DFT results

With LDA, we obtain for trigonal Mg2Lu3In (P-3m1, trigonal) an E_f of -0.20 eV per atom.
Calculations on tetragonal Zr6Zn2AlIn3 (I4mm, tetragonal) with HSE yield an E_f of -0.36 eV per atom.
Calculations on trigonal NaHf2N3 (P-3m1, trigonal) (+0.5% (0001) biaxial strain) with PET-MAD-S 1.6 (machine-learned potential) yield a wavenumber of the lowest-lying optical phonon at the Brillouin zone centre (negative if imaginary) of 68.24 cm^-1.
With r²SCAN, we obtain for rhombohedral Lu2AsTe (R-3m, rhombohedral) a wavenumber of the lowest-lying optical phonon at the Brillouin zone centre (negative if imaginary) of 96.69 cm^-1.
Calculations on monoclinic BiSb3Te6 (Cm, monoclinic) with rVV10 yield a largest normal-mode wavenumber at the simulation cell's Brillouin-zone center of 154.4 cm^-1 and an enthalpy of mixing ΔH_mix from the P-3m1 end members Sb2Te3 and Bi2Te3 of 0.996 meV atom⁻¹.
Calculations on rhombohedral Sr2MgN6C6O6 (R-3, rhombohedral) with HSE (remark: without LO-TO splitting) yield a highest Γ-point phonon frequency of 1613 cm^-1.
With r²SCAN, we obtain for rhombohedral CdMg3S3Se (R3m, rhombohedral) a lattice parameter along the a axis of 4.092 Å, a lattice parameter c of 40.09 Å, a D_calc of 3.089 g/cm3 and an average nearest-neighbour interatomic distance of 2.478 Å.
Calculations on rhombohedral Sn3Te2Se (R32, rhombohedral) with HSE (remark: without LO-TO splitting) yield a highest Γ-point phonon frequency of 99 cm^-1.
With rVV10, we obtain for rhombohedral Zr3TiS8 (R-3m, rhombohedral) (remark: without LO-TO splitting) a highest Γ-point phonon frequency of 322 cm^-1.
With LDA, we obtain for hexagonal La2PtPdP2 (P-6m2, hexagonal) (+2% (0001) biaxial strain) a cell volume per atom of 20.5 Å3/atom.
Calculations on Hf2Zr3Zn (P4/mmm) with HSE yield a N(E) within ~0.2 eV of E_F of 0.963 states/eV per atom.
With r²SCAN, we obtain for LaSF (R-3m) a wavenumber of the lowest-lying optical phonon at the Brillouin zone centre (negative if imaginary) of 35.00 cm^-1, a direction-averaged optical dielectric constant of 4.324, a static refractive index n(0) averaged over directions of 2.079 and a refractive index difference n_e − n_o of 0.033. As measured, LaSF (P4/nmm) has a refractive index of 2.06 (at 589 nm, middle principal value).
Calculations on monoclinic In4GeO8 (C2/m, monoclinic) with r²SCAN yield a total (electronic + ionic) dielectric constant of 30.4.
With GGA-PBEsol, we obtain for cubic FeNbF6 (Fm-3m, cubic) a cell volume per atom of 15.9 Å3/atom. Experiment gives FeNbF6 (R-3) a volume of 14.85 Å³/atom (diffraction).
With GGA-PBEsol, we obtain for Tl2TiBr6 (C2/m) (on the lattice of Tl2ZrBr6) (remark: without LO-TO splitting) a highest Γ-point phonon frequency of 245 cm^-1.
With GGA-PBEsol, we obtain for trigonal Zr2TiHfN4 (P3m1, trigonal) a N(E) within ~0.2 eV of E_F of 0.284 states/eV per atom, a Voigt–Reuss–Hill shear modulus of 155.7 GPa, a Young's modulus E in the Hill approximation of 391.8 GPa, an elastic modulus C11 of 516.1 GPa, an elastic modulus C12 of 148.8 GPa and an elastic modulus C13 of 132.4 GPa.
With HISS, we obtain for MgGeSb2 (I-42d) a cell volume per atom of 30.9 Å3/atom.
With rSCAN, we obtain for CaRhSn3 (I4mm) a N(E) within ~0.2 eV of E_F of 0.378 states/eV per atom.
With rev-vdW-DF2, we obtain for tetragonal Ca2In (I4/mmm, tetragonal) a theoretical VBM–CBM gap of 0.00 eV.
Calculations on orthorhombic ZnYGaSn (Pmmm, orthorhombic) with HSE (remark: doubtful) yield an avg. Fermi velocity v_F of 7.044 10⁵ m/s.
With GGA-PBEsol, we obtain for orthorhombic FeNi4 (Immm, orthorhombic) (+3% (100) biaxial strain) a wavenumber of the lowest-lying optical phonon at the Brillouin zone centre (negative if imaginary) of 112.8 cm^-1.
Calculations on L10 NiFe (P4/mmm) (+3% uniaxial strain along [100], other dimensions held) with GGA-PBEsol yield a N(E) within ~0.2 eV of E_F of 0.653 states/eV per atom, an avg. Fermi velocity v_F of 4.419 10⁵ m/s, a spin polarization around the Fermi energy of -42.44 %, a maximum spin magnetic moment on a single atom of 2.655 μ_B and a uniaxial stress σ (positive in tension) of 10.82 GPa. In the lab, unstrained NiFe (alloy, Fm-3m) shows an ordered moment of 2.6 μB (for Fe, neutron diffuse scattering).
With MACE-MPA-0 (machine-learned potential), we obtain for monoclinic MgHg2S3 (Cc, monoclinic) (uniaxial [010] strain of +1.2%) a cell volume per atom of 25.8 Å3/atom.
With r²SCAN, we obtain for tetragonal Sr4Ir4AlSnSi2 (I4mm, tetragonal) an E_f of -0.69 eV per atom.